monoclinic KClO<sub>3</sub> in P2<sub>1</sub>/m | HSE06 | volume per atom: 18.1 Å³/atom; vs measured: volume 17.05 Å³/atom (diffraction)